Computed values

monoclinic FrK2AgAu2As2 (C2/m)
functional: r²SCAN0
strong-absorption edge at α = 10 × 10⁴ cm⁻¹: 2.895 eV
reflectance at 589 nm: 24.05 %
RI at 589 nm: 2.925
imaginary part of the refractive index at 589 nm: 0.002
RI at 193 nm: 1.253
imaginary part of the refractive index at 193 nm: 1.621

monoclinic Bi2AsSe2 (C2/m), at 8 GPa
functional: LC-ωPBE
remark: doubtful
calculated energy gap: 3.6 eV

CsInSe (P4/nmm)
functional: DFT (LDA)
remark: doubtful
directional harmonic mean hole mass ⟨1/m_h*⟩⁻¹: 0.872 m₀

L11 AgSbTe2
functional: DFT-HSE06
density of states within about 0.2 eV of the Fermi energy: 0.166 states/eV per atom
⟨v_F⟩: 6.086 10⁵ m/s

tetragonal CS2 (P4_2/mnm), at 2 GPa
functional: HSE06+D3
calculated E_g (direct): 3.511 eV

tetragonal BaMg2GaO4F (I4/mcm)
functional: DFT-PBEsol
m_e*: 0.33 m₀

WC-type ZrTe
functional: DFT-r2SCAN
density of states within about 0.2 eV of the Fermi energy: 0.142 states/eV per atom

Mg2SnCdSe4 (C2/m)
functional: evGW0@r²SCAN
calculated E_g (direct): 2.359 eV

rhombohedral Sc3Hf2N4 (R-3m), -0.5% uniaxial strain along [0001]
functional: r²SCAN+D3(BJ)-ATM
average volume per atom: 13 Å^3/atom

orthorhombic La2Ti2HfZrPt4 (C222)
functional: DFT-PBEsol
bulk modulus K: 129 GPa

orthorhombic Br (Cmce)
functional: r²SCAN+D3(BJ)
average volume per atom: 31 Å^3/atom
measured: volume 32.99 Å³/atom (170 K, diffraction)

tetragonal Mn2Mo3Pt2Ni3 (P4/mmm), +1% biaxial strain in the (110) plane
functional: DFT-PBEsol
unit cell dimension a: 2.676 Å
unit-cell edge length c: 18.63 Å
density: 12.01 g/cc
mean nearest-neighbour (NN) spacing: 2.587 Å
shortest center-to-vertex distance in the Mo coordination polyhedron: 2.608 Å
maximum first-shell bond length around molybdenum: 2.787 Å

cubic MnNiZn6 (Fm-3m)
functional: DFT-PBEsol
remark: not the ground state
density of states within about 0.2 eV of the Fermi energy: 0.491 states/eV per atom
spin polarization near E_F: -14.70 %
largest local spin magnetic moment μ_spin: 2.258 μ_B

monoclinic SnHg5Se5Te (P2/m), at 3 GPa
functional: MACE-MPA-0 (machine-learned potential)
average volume per atom: 25 Å^3/atom

monoclinic Pt3Si4 (C2/m)
functional: MACE-MPA-0 (machine-learned potential)
bulk modulus K: 170 GPa

tetragonal RuFe3Zn4 (P4/mmm), on the lattice of RuFe3Al4
functional: DFT-HSE06
remark: doubtful: the cell isn't fully relaxed
net spin moment: 1.2 Bohr magnetons per atom

monoclinic BaAs2O6 (C2/c), -1.5% uniaxial strain along [001]
functional: DFT-r2SCAN
average volume per atom: 14 Å^3/atom

monoclinic Rb3KCd2Pb2 (Pm)
functional: WC
remark: doubtful: the gap is so narrow that the bands may be crossed or inverted
calculated E_g (direct): 0.304 eV

cubic CsMnCl3, +3% biaxial strain in the (001) plane
functional: HLE17
largest local spin magnetic moment μ_spin: 4.592 μ_B

orthorhombic Cr2WCo5 (Cmmm)
functional: DFT-PBEsol
density of states within about 0.2 eV of the Fermi energy: 1.228 states/eV per atom
spin polarization near E_F: 1.75 %
Hill-averaged shear modulus G_H: 140.0 GPa
VRH Young's modulus: 361.6 GPa
Poisson's ratio (Hill): 0.291
v_L (polycrystal): 6.553 km s⁻¹

MgTaO2 (C2/m)
functional: DFT-HSE06
density of states within about 0.2 eV of the Fermi energy: 0.161 states/eV per atom
⟨v_F⟩: 9.188 10⁵ m/s

rutile HfO2 (P42/mnm)
functional: DFT-PBEsol
average volume per atom: 12 Å^3/atom
measured: HfO2 (P21/c): volume 11.53 Å³/atom (diffraction)

orthorhombic FeB4 (Pnnm), +3% uniaxial strain along [010]
functional: DFT (LDA)
density of states within about 0.2 eV of the Fermi energy: 0.346 states/eV per atom

trigonal W3ZrS7Te (P3m1), at 2 GPa
functional: HSE06+D3(BJ)
calculated energy gap: 0.0 eV